Simulation summary

Within RPBE, the (0 0 1) surface plane of Sc2O (space group I41/amd) is found to have an adsorption energy of H by RPBE of -0.76 eV.
The Nb_As defect in cubic arsenic trioxide was studied in the study of a defect in HSE06 (with r2SCAN+rVV10's lattice and size correction), where its defect's donor level by HSE06, below the conduction-band bottom equals 2.29 eV, its defect's acceptor level by HSE06, above the valence-band top equals 4.60 eV and its defect's deepest level by HSE06, from the nearer band edge equals 2.29 eV.
GaV2O5 (space group P-1) was studied in r2SCAN+U, where its shear modulus equals 91 GPa and its Young's modulus equals 239 GPa.
Within HSE06, NaBiS2 (space group R-3m) is found to have a calculated band gap of 2.12 eV. In the lab, NaBiS2 (alloy, Fm-3m) shows a band gap of 1.4 eV (nanostructure, optical absorption).
The Cl_i defect in Al5Ge (space group Cmmm) was studied in r²SCAN, where its volume that one added Cl atom takes up equals 44.2 Å³ and its change of the cell's net moment with one Cl atom added equals 0.00 μB.
KLi2PSe4 (space group I-42m) was studied in r2SCAN+rVV10, where its calculated band gap equals 1.70 eV.
Within r2SCAN+rVV10, the (100) surface of BaHo2Te4 (space group Pnma) is found to have a surface energy of 0.55 J/m2.
Within r²SCAN, the (10-11) surface plane of Sc6Mg3O (space group R-3m) is found to have an adsorption energy of whole H2 in r2SCAN of -0.22 eV.
OsSbTe (space group P21/c) was studied in r²SCAN, where its bulk modulus equals 127 GPa.
Within r²SCAN, MnFe4SiB2 (space group I4/mcm) is found to have a volume of 9.9 Å³/atom.
The (11-21) surface plane of TbMgGa (space group P-62m) was studied in r2SCAN+rVV10, where its surface energy equals 1.35 J/m2.
Within r²SCAN, the (1 1 0) surface plane of stannite copper zinc germanium sulfide (space group I-42m) (remark: on (110), next to S and Zn) is found to have a barrier to splitting gaseous H2 in r2SCAN of 0.694 eV, a barrier to splitting adsorbed H2 in r2SCAN of 0.79 eV and a transition-state energy for splitting H2 in r2SCAN of 0.69 eV.
SrCd2P2 (space group P-3m1) was studied in r²SCAN, where its bulk modulus equals 59 GPa.
Within HSE06, orthorhombic perovskite calcium zirconium sulfide is found to have a formation energy of -1.94 eV/atom.
The Li_i defect in Ag3Ge5P6 (space group I-43m) was studied in a hydrogen-like model (on r2SCAN's band mass) (remark: a hydrogen-like estimate), where its defect's donor level, below the conduction-band bottom equals 0.01 eV and its defect's deepest level, from the nearer band edge equals 0.01 eV.
Within r2SCANh, CaVSiO5 (space group P21/c) is found to have a calculated least direct gap of 2.03 eV, a density of 3.68 g/cm³ and an energy above competing phases of -7 meV/atom.